DFT results

| Compound | Symmetry | Functional | Atomic volume [Å³/atom] | measured |
|---|---|---|---|---|
| ThTe2I2 | C2/m, no. 12 | vdW-DF3-opt2 | 39.0 | volume 39.44 Å³/atom (diffraction) |